First-principles data

In the lab, Fe5B2P (I4/mcm) shows a saturation moment per atom of 1 μB (tetragonal Cr5B3 type, ceramic, 5 K, SQUID magnetometry). r²SCAN gives Fe5B2P (I4/mcm) a magnetization M of 1.39 μB per atom. Experimentally, As2Te3 (C2/m) has a volume of 28.47 Å³/atom (diffraction). r2SCAN+rVV10 gives As2Te3 (Cm) an average volume per atom of 30.4 Å³/atom. As measured, Na3P (P63/mmc) has a volume of 23.32 Å³/atom (165 K, diffraction). r²SCAN predicts that hexagonal Na3P has an average volume per atom of 23.1 Å³/atom. r²SCAN predicts that Sr2PdTeO6 (P21/c) has a max. atomic moment of 1.24 μ_B, a saturation magnetic polarisation J_s of 0.00 T and a ferromagnetic stabilization energy relative to the lowest competing magnetic order of -42.3 meV per magnetic atom. r2SCAN+U predicts that SnMoF6 (R-3) has a ρ_calc of 4.17 g/cc and a formation energy ΔE_cp relative to the most competing phases of 141 meV per atom. r²SCAN gives KLiOs2O6 (P63/mmc) a theoretical minimum direct energy gap of 0.92 eV. AFQMC on cohesion (against r2SCAN) predicts that alpha-KHF2 has a cohesive energy correction ΔE_coh from AFQMC of 0.00 eV per atom. PBE0 gives Ba3SrF8 (I4/mmm) a formation enthalpy of -4.07 eV per atom. GGA-PBE predicts that KAuF4 (I4/mcm) has a magnetization M of 0.00 μB per atom. r²SCAN gives CsIn5Te8 (I-4) a magnetization M of 0.00 μB per atom. As measured, Li2BeF4 (R-3) has a volume of 10.82 Å³/atom (diffraction). r²SCAN predicts that Li2BeF4 (Fd-3m) has an average volume per atom of 8.2 Å³/atom. r²SCAN gives VW8 (I4/mmm) a magnetization M of 0.00 μB per atom.